DFT results

Formula & Space group & Case & Functional & E_f [eV/atom] & observed \\
\hline
MnGaAlSe4 & - & sheet & PBE & -0.53 & - \\
ordered Ga0.875Al0.125Sb0.375As0.625 & Cm, #8 & - & WC & -0.24 & - \\
gallium(III) antimonide & P-6m2, #187 & - & PBE & 0.15 & GaSb (F-43m): formation enthalpy -41.9 kJ/mol \\
MoCrB8 & C2/m, #12 & - & PBEsol & -0.26 & - \\